Computed values

| Crystal | Space group | Case | Functional | Remark | Result | observed |
|---|---|---|---|---|---|---|
| Ga₂At₃ | I4₁/amd, No. 141 | (110) in-plane biaxial strain of +1.5% | SCAN+rVV10 | - | volume 36.3 Å^3/atom | - |
| L12 Ni₃Mn | - | (001) in-plane biaxial strain of -0.8% | r²SCAN | - | lowest zone-center optical phonon frequency (negative if imaginary) 215.4 cm⁻¹ | - |
| Mo₆Ge₂P | P6̄2m, No. 189 | - | r²SCAN | - | volume 14.8 Å^3/atom | - |
| KScPo2 | P63/mmc | - | r²SCAN | - | lowest zone-center optical phonon frequency (negative if imaginary) 24.12 cm⁻¹ | - |
| PdLiNaF₆ | P312, No. 149 | - | mBEEF | doubtful | conduction-band effective mass 4.14 m0 | - |
| CuLi₅O₄ | C2/m, No. 12 | (100) in-plane biaxial strain of -1% | HSE | - | volume 9.2 Å^3/atom | - |
| GeSi₈C | R3m, No. 160 | - | PET-OMat-S (machine-learned potential) | - | isotropic shear modulus μ (Hill approximation) 56.79 GPa; Hill Young's modulus E_H 140.8 GPa; C11 158.6 GPa; C12 51.53 GPa; C13 46.42 GPa; C33 209.2 GPa | - |
| Mg3ZnSe4 | Cmmm | - | vdW-DF3-opt2 | - | conduction-band effective mass 0.26 m0 | - |
| Hg₃ZnSeTe₃ | R3m, No. 160 | - | optB88-vdW | doubtful: the gap is so narrow that the bands may be crossed or inverted | computed bandgap 0.02 eV | - |
| SnKFI₂ | P2₁/m, No. 11 | - | DFT-LDA | doubtful | conduction-band effective mass 0.63 m0 | - |
| CuCsC₂ | P4/mmm, No. 123 | - | rev-vdW-DF2 | without LO-TO splitting | highest Γ-point phonon frequency 1936 cm⁻¹ | CuCsC2 (P42/mmc): highest zone-centre phonon = 1945 cm⁻¹ (powder, Raman) |
| Zn₂BeMnO₄ | I4̄2m, No. 121 | - | PBEsol+DMFT | - | computed bandgap 2.77 eV | - |
| Ca₂LiAsO | P4/mmm, No. 123 | in the unit cell of LiCa₂PO | GGA-PBEsol | doubtful: the gap is so narrow that the bands may be crossed or inverted | computed lowest direct band-gap energy E_dir 0.126 eV | - |
| ZnPbSn2Te4 | P2/m | - | r²SCAN-L | - | electronic DOS in a window of about ±0.2 eV centered on the Fermi energy 0.171 states/eV per atom | - |
| Sr₄BaN₂Se₂ | C2/m, No. 12 | - | r²SCAN+D3(BJ) | - | lowest zone-center optical phonon frequency (negative if imaginary) 39.27 cm⁻¹; average high-frequency dielectric constant 5.596; n_∞ (orientational average) 2.365 | - |
| Hf₂YN₃ | P3̄m1, No. 164 | - | HSE | without LO-TO splitting | highest Γ-point phonon frequency 531 cm⁻¹ | - |
| Co₂Pt₅Ni | I4/mmm, No. 139 | - | vdW-DF-cx | - | electronic DOS in a window of about ±0.4 eV centered on the Fermi energy 1.366 states/eV per atom; DOS spin polarization near E_F -53.52 %; largest single-site spin moment (m_max) 1.890 μB | - |
| Ga₄In₂PSb₅ | P3m1, No. 156 | - | vdW-DF3-opt2 | - | volume 29.5 Å^3/atom | - |
| Ir₂CoTa | I4̄m2, No. 119 | - | PET-OMat-S (machine-learned potential) | - | heat of formation -0.41 eV atom⁻¹ | - |
| Hf₂N | I4₁/amd, No. 141 | - | GGA-PBEsol | - | lowest zone-center optical phonon frequency (negative if imaginary) 118.9 cm⁻¹ | - |
| AlPt | P3m1, No. 156 | - | PET-OMat-S (machine-learned potential) | - | volume 15.5 Å^3/atom | - |
| FeRhNi | I4mm | - | GGA-PBEsol | - | C12 107.9 GPa; C13 171.8 GPa; C33 277.9 GPa; C44 141.6 GPa; largest single-site spin moment (m_max) 2.534 μB; Poisson's ratio from the Hill-averaged bulk and shear moduli 0.297 | - |
| CuCo₃Mo₂ | P6̄m2, No. 187 | - | EAM (force field) | - | volume 13.3 Å^3/atom | - |
| Mg₆NPSb₂ | Fm3̄m, No. 225 | - | r²SCAN | - | hole eff. mass (directional harmonic avg.) 0.210 m0 | - |